{"compound": "Cs3LuI3Br3", "space_group": "R3m", "system": "pressure: 1 GPa", "method": "PBEsol", "cell parameter a [Å]": 8.891, "unit cell dimension c [Å]": 19.80, "D_calc [g/cm³]": 4.390, "mean nearest-neighbor separation [Å]": 3.036}
{"compound": "FeCo3", "space_group": "Pmm2", "method": "PBE", "cell parameter a [Å]": 2.515, "b-axis lattice constant [Å]": 4.101, "unit cell dimension c [Å]": 4.294, "D_calc [g/cm³]": 8.726, "mean nearest-neighbor separation [Å]": 2.480, "shortest interatomic distance involving Co [Å]": 2.473}
{"compound": "YCo2NiSn2", "space_group": "P-62m", "method": "PBE", "cell parameter a [Å]": 9.196, "unit cell dimension c [Å]": 4.268}
{"compound": "Ta2NbC3", "space_group": "I4/mmm", "method": "PBE", "cell parameter a [Å]": 3.165, "unit cell dimension c [Å]": 13.47, "D_calc [g/cm³]": 12.08, "mean nearest-neighbor separation [Å]": 2.223, "minimum first-shell coordination distance d_min of C [Å]": 2.207, "longest C bond length in the first coordination shell [Å]": 2.269}
{"compound": "Ti2InC MAX phase", "system": "pressure: 6 GPa", "method": "PBEsol", "cell parameter a [Å]": 3.070, "unit cell dimension c [Å]": 13.82, "D_calc [g/cm³]": 6.552, "mean nearest-neighbor separation [Å]": 2.302, "minimum first-shell coordination distance d_min of Ti [Å]": 2.088, "longest Ti bond length in the first coordination shell [Å]": 2.088, "observed": "Ti2InC (P63/mmc) at ambient pressure: a = 3.134, c = 14.077 Å (polycrystal, X-ray diffraction), density = 6.2 g/cm³ (theoretical density from lattice parameters)"}
{"compound": "ScTi4TaGa8", "space_group": "C2/m", "system": "-2% uniaxial strain along [001]", "method": "PBE", "cell parameter a [Å]": 8.496, "b-axis lattice constant [Å]": 6.589, "unit cell dimension c [Å]": 8.336, "D_calc [g/cm³]": 7.045, "mean nearest-neighbor separation [Å]": 2.627, "minimum first-shell coordination distance d_min of Ti [Å]": 2.672}
{"compound": "delta′-Ti2N", "system": "pressure: 2.5 GPa", "method": "PBEsol", "cell parameter a [Å]": 4.093, "unit cell dimension c [Å]": 8.725, "D_calc [g/cm³]": 4.986, "mean nearest-neighbor separation [Å]": 2.026, "minimum first-shell coordination distance d_min of Ti [Å]": 2.026, "longest Ti bond length in the first coordination shell [Å]": 2.053, "observed": "Ti2N (P42/mnm) at ambient pressure: density = 4.913 g/cm³ (X-ray density); Ti2N (δ', I41/amd) at ambient pressure: a = 4.14, c = 8.805 Å (298 K, nominal composition, outside single-phase range)"}
{"compound": "Cd2HfTiO6", "space_group": "R3", "system": "(0001) biaxial strain, ε = -1%", "method": "PBEsol", "cell parameter a [Å]": 5.383, "unit cell dimension c [Å]": 14.11, "D_calc [g/cm³]": 7.700, "mean nearest-neighbor separation [Å]": 2.013, "minimum first-shell coordination distance d_min of Cd [Å]": 2.190, "longest Cd bond length in the first coordination shell [Å]": 2.486}
{"compound": "TaNbO5", "space_group": "Pm", "method": "LDA", "cell parameter a [Å]": 3.798, "unit cell dimension c [Å]": 6.715, "D_calc [g/cm³]": 6.308, "β (conventional cell) [degrees]": 106.3, "longest O bond length in the first coordination shell [Å]": 2.221}
{"compound": "Zr2AgCuSi4", "space_group": "P-4m2", "system": "uniaxial strain ∥ [110]: +0.5%", "method": "PBEsol", "cell parameter a [Å]": 3.726, "unit cell dimension c [Å]": 9.148, "D_calc [g/cm³]": 6.097, "mean nearest-neighbor separation [Å]": 2.610, "minimum first-shell coordination distance d_min of Si [Å]": 2.539, "longest Si bond length in the first coordination shell [Å]": 2.803}
{"compound": "HgBiO2", "space_group": "P6_3/mmc", "system": "pressure: 1.5 GPa", "method": "PBE", "cell parameter a [Å]": 3.628, "unit cell dimension c [Å]": 13.91, "D_calc [g/cm³]": 9.252, "mean nearest-neighbor separation [Å]": 2.308, "minimum first-shell coordination distance d_min of O [Å]": 2.271, "longest O bond length in the first coordination shell [Å]": 2.417}
{"compound": "InBiGaAlSb4", "space_group": "C2", "method": "r2SCAN", "cell parameter a [Å]": 9.077, "b-axis lattice constant [Å]": 13.26, "unit cell dimension c [Å]": 6.420, "D_calc [g/cm³]": 5.513, "mean nearest-neighbor separation [Å]": 2.757}
{"compound": "monoclinic ZrMo2O8", "space_group": "C2/c", "system": "uniaxial strain ∥ [100]: -2%", "method": "PBE", "cell parameter a [Å]": 11.27, "b-axis lattice constant [Å]": 8.221, "unit cell dimension c [Å]": 7.571, "D_calc [g/cm³]": 4.587, "mean nearest-neighbor separation [Å]": 1.841, "minimum first-shell coordination distance d_min of Zr [Å]": 2.125, "observed": "ZrMo2O8 (C2/c): a = 11.424, b = 7.93, c = 7.461 Å (single crystal, 293 K, single-crystal X-ray diffraction, on the paper's own axes); unstrained ZrMo2O8 (monoclinic, C2/c): density = 4.771 g/cm³ (powder, X-ray density, X-ray diffraction)"}
{"compound": "Mg2Zn3O5", "space_group": "R3m", "system": "(0001) biaxial strain, ε = -1.6%", "method": "PBE", "cell parameter a [Å]": 3.217, "unit cell dimension c [Å]": 40.38, "D_calc [g/cm³]": 4.471, "mean nearest-neighbor separation [Å]": 1.984, "minimum first-shell coordination distance d_min of Mg [Å]": 1.968, "longest Mg bond length in the first coordination shell [Å]": 1.990}
{"compound": "Ta2SiGe", "space_group": "Pmm2", "system": "uniaxial strain ∥ [010]: +1%", "method": "PBEsol", "cell parameter a [Å]": 3.159, "b-axis lattice constant [Å]": 4.088, "unit cell dimension c [Å]": 4.985, "D_calc [g/cm³]": 11.93, "mean nearest-neighbor separation [Å]": 2.679, "minimum first-shell coordination distance d_min of Ta [Å]": 2.669}
{"compound": "W2MoO9", "space_group": "Cmmm", "system": "(001) biaxial strain, ε = +3.6%", "method": "PBE", "cell parameter a [Å]": 7.728, "b-axis lattice constant [Å]": 13.36, "unit cell dimension c [Å]": 3.814, "D_calc [g/cm³]": 5.127, "mean nearest-neighbor separation [Å]": 1.940, "minimum first-shell coordination distance d_min of O [Å]": 1.907}